Task: estimate the revPBE+D3 result for wolframite-type MnWO₄ (remark: D3 may have made this false).
Answer: maximum Gamma-point phonon wavenumber with the LO-TO correction 800 1/cm

Task: estimate the HSE06+D3 result for sulvanite Cu3NbS4 [P-43m].
Answer: atomic volume 19.8 Å³/atom
Experiment gives it a volume of 20.80 Å³/atom (294 K, diffraction).

Task: estimate the r2SCAN with independent particles and r2SCAN's gap result for β-LiGaO₂ (on the r2SCAN structure).
Answer: electronic part of the relative permittivity (ε_el) 3.17
Experimentally, it has an electronic permittivity of 3.05 (along a).

Q: What does HSE give for cubic CaTiO3 [Pm-3m]?
A: The theoretical minimum direct band gap is 3.93 eV.
Experiment gives CaTiO3 (orthorhombic perovskite, Pnma) a smallest direct gap of 3.5 eV (Gamma-Gamma, approximate).

Task: estimate the HSEsol result for 2H-SnS2 [P-3m1] (remark: without LO-TO splitting).
Answer: highest-frequency Γ mode without LO–TO splitting 357 1/cm
In the lab, it shows a highest zone-centre phonon of 339 cm⁻¹ (single crystal, room-temperature far-infrared reflectivity).

Task: estimate the r2SCAN+D3 result for olivine-type LiNiPO₄.
Answer: E_form -2.20 eV/atom

Task: estimate the revPBE result for Heusler Mn₂VGa [No. 225].
Answer: magnetic moment per atom 0.49 μB per atom
Experimentally, Mn2VGa (Fm-3m) has a saturation moment per atom of 0.47 μB (L21, at 4.2 or 5 K).

Q: What does LDA give for barium strontium titanium oxide (Ba₃Sr₂Ti₅O₁₅) [No. 12]?
A: The unit cell dimension a is 16.549 Å, the b lattice parameter is 5.521 Å, the lattice parameter c is 6.763 Å and the lattice angle β is 105.80 deg.

Q: What does revTPSS give for Sr2Co2O5 [Ima2]?
A: The Co spin moment is 2.50 μB and the O spin moment is 0.31 μB.
Measurements on Sr2Co2O5 (Ima2) find an ordered moment of 3.12 μB (for Co, give or take 0.13, the larger of two, on the octahedral site, at 10 K, by neutron diffraction, on a powder).

Task: estimate the HSEsol result for cesium silver telluride (CsAg₅Te₃) [No. 136].
Answer: unit cell dimension a 14.568 Å and lattice parameter c 4.538 Å
In experiments on it, a = 14.672, c = 4.601 Å (diffraction).

Q: What does GGA-PBEsol give for double perovskite Ca₂AlNbO₆?
A: The unit cell dimension a is 5.340 Å, the b lattice parameter is 5.419 Å, the lattice parameter c is 9.268 Å and the lattice angle β is 125.04 deg.
In experiments on Ca2AlNbO6 (P21/c), a = 5.374, b = 5.414 Å (X-ray powder diffraction, on the paper's own axes).

Q: What does B3LYP give for Cr₂SiO₄ [No. 70] (remark: in its own antiferromagnetic order)?
A: The magnetic moment per atom is 0.00 μB per atom.

Q: What does HSE give for Th3P4-type La₃Se₄?
A: The E_form is -2.24 eV/atom.
When it is measured, the formation enthalpy is -1340 kJ/mol (298 K).

Q: What does optB88-vdW give for Ca₂MgSi₂O₇ [No. 113]?
A: The bulk modulus B is 94 GPa.
As measured, Ca2MgSi2O7 (P-421m) has a bulk modulus of 93.5 GPa (powder, synchrotron X-ray diffraction).

Q: What does GGA-PBE give for potassium tungsten oxide (K₂WO₄) [No. 12]?
A: The E_form is -2.22 eV/atom.
Experiment gives K2WO4 (C2/m) a formation enthalpy of -1581 kJ/mol, or -2.341 eV/atom.

Task: estimate the r2SCAN+rVV10 result for zincblende AlSb.
Answer: maximum Gamma-point phonon wavenumber with the LO-TO correction 337 1/cm and zone-center LO phonon frequency 337 1/cm
Experimentally, it has a zone-centre LO phonon of 42 meV (infrared reflectivity).